DFT results

crystal	space group	case	theory	remark	result	lab value
NbVMoO8	Cm, #8	-	DSH	-	computed band gap 3.1 eV	-
LaPtNiZn	R3m, #160	-	DFT-HSE06	-	average DOS within approximately ±0.2 eV of the Fermi level 0.378 states/eV per atom; average band velocity magnitude at E_F 5.211 10⁵ m/s	-
InGa2PSb2	P3m1, #156	under 6 GPa pressure	DFT-r2SCAN	-	a 4.138 Å; c lattice constant 10.32 Å; crystal density 5.738 g cm⁻³; mean nearest-neighbor separation 2.482 Å; minimum first-shell coordination distance d_min of Sb 2.557 Å; longest Sb–X distance (X = first-shell neighbor) 2.718 Å	-
CoCN2	P63/mmc, #194	(0001) plane strained biaxially by -3%	optB86b-vdW	-	volume 8 Å³/atom	-
Nb3Al5	Fmm2, #42	-	DFT-PBEsol	-	lowest zone-center optical phonon frequency (negative if imaginary) 63.28 cm⁻¹; electron-phonon interaction constant lambda 0.981; conduction-electron mean free path at 300 K 1.585 nm	-
Ba2Sr2AsSbBr2	P2/m	-	PET-MAD-S 1.6 (machine-learned potential)	-	VRH shear modulus G 15.97 GPa; Young's modulus (Voigt–Reuss–Hill average) 39.54 GPa; maximum phonon frequency at Γ (simulation cell) 148.7 cm⁻¹; formation energy referenced to the P2/m phases of Sr4AsSbBr2 and Ba4AsSbBr2 20.64 meV/atom; Hill-averaged Poisson ratio 0.238; longitudinal wave velocity of the polycrystalline aggregate 3.258 km s⁻¹	-
TiCoAgCu	P4mm, #99	-	DFT-r2SCAN	-	volume 14 Å³/atom	-
MgO	-	+0.8% strain applied along the [110] axis	G0W0+BSE	-	n_BSE(589 nm) 1.774	unstrained MgO (Fm-3m): refractive index 1.7 (at 2200 nm, 298 K)
Zr2Ni2Sn	Cmmm, #65	(010) plane strained biaxially by +0.75%	DFT-PBEsol	-	average DOS within approximately ±0.2 eV of the Fermi level 0.648 states/eV per atom; E_strain 1.430 meV/atom; mean in-plane stress (negative in compression) 1.722 GPa	-
GeP2	Pa-3	at 16 GPa	DFT-r2SCAN	-	lowest zone-center optical phonon frequency (negative if imaginary) 105.4 cm⁻¹	-
HfTi2AlB	P4/mmm, #123	at the lattice parameters of HfTi2InB	DFT-r2SCAN	-	average DOS within approximately ±0.2 eV of the Fermi level 0.561 states/eV per atom	-
Cu2HgSnTe4	I-42m	-	DFT-PBEsol	-	VRH shear modulus G 19.17 GPa; Young's modulus (Voigt–Reuss–Hill average) 51.16 GPa; C11 67.53 GPa; C12 43.31 GPa; C13 43.69 GPa; C33 66.97 GPa	-
Sc4As3S	Cmmm	-	LAK	-	average DOS within approximately ±0.2 eV of the Fermi level 0.229 states/eV per atom	-
bcc Cu	-	-	DFT-r2SCAN	doubtful	total energy with respect to the face-centered cubic phase 32.49 meV/atom	-
Sc2TiGaC	P4/mmm, #123	-	HISS	-	average DOS within approximately ±0.2 eV of the Fermi level 0.334 states/eV per atom; VRH shear modulus G 112.0 GPa; Young's modulus (Voigt–Reuss–Hill average) 262.0 GPa; C11 297.3 GPa; C12 29.61 GPa; C13 51.88 GPa	-
BiGaTeO6	P312, #149	-	DFT-HSE06	-	computed band gap 3.6 eV	band gap 3.49 eV (298 K, UV-vis diffuse reflectance)
LiScTe2	P-3m1, #164	-	GAM	without LO-TO splitting	top zone-centre optical mode 272 cm⁻¹	-
YAlO2S	P4mm, #99	-	DFT-HSE06	doubtful	m_h* (harmonic average over directions) 0.778 m₀	-
ErScO2	R-3m, #166	-	DFT-r2SCAN	-	net spin moment 0.7 μB/atom	-
Al4P3As	P3m1, #156	-	rev-vdW-DF2	-	lowest zone-center optical phonon frequency (negative if imaginary) 68.68 cm⁻¹	-
Rb2NaAgTiTe4	C222, #21	-	LAK	-	formation energy from the elements -0.9 eV atom⁻¹	-
Cs2Ag2HfS4	C222, #21	-	rSCAN	doubtful: it includes the strain energy of another functional's geometry	formation energy from the elements -1.2 eV atom⁻¹	-
W3Mo5	P-4m2, #115	-	DFT-r2SCAN	doubtful: the average over energy may be far from the value at the Fermi level itself, and can even change the other way	average DOS within approximately ±0.2 eV of the Fermi level 0.500 states/eV per atom	-
Na4Cl3Br	Pm-3m, #221	-	AM05	-	volume 24 Å³/atom	-
Cd2Zn3O5	Imm2, #44	-	DFT-r2SCAN	-	lowest zone-center optical phonon frequency (negative if imaginary) 49.84 cm⁻¹; directionally averaged lattice thermal conductivity κ_L at 300 K 11.62 W m-1 K-1; average lattice thermal conductivity of the isotopically pure crystal at 300 K 12.17 W m-1 K-1	-
Zn3Ag	Cmmm	-	DFT-HSE06	-	formation energy from the elements 0.0 eV atom⁻¹	Zn3Ag (P63/mmc): formation enthalpy -21.8 kJ/mol, or -0.0564 eV/atom (298 K)
In2AsN	P4/mmm, #123	-	DFT (LDA)	without LO-TO splitting	top zone-centre optical mode 264 cm⁻¹	-
Au3InSb	P-6m2, #187	-	DFT-PBEsol	-	volume 22 Å³/atom	-
V3B4	Immm, #71	-	DFT-r2SCAN	without LO-TO splitting	top zone-centre optical mode 910 cm⁻¹	-
Ge3Si2C	I-4m2	-	DFT (LDA)	-	average DOS within approximately ±0.2 eV of the Fermi level 0.039 states/eV per atom	-
Mn2PtNi9	P-3m1, #164	-	DFT-PBEsol	-	formation energy from the elements -0.1 eV atom⁻¹	-
Ti3RhCo2	P4/mmm, #123	-	DFT-r2SCAN	-	average DOS within approximately ±0.4 eV of the Fermi level 0.791 states/eV per atom; spin polarisation in the vicinity of the Fermi level 44.17 %	-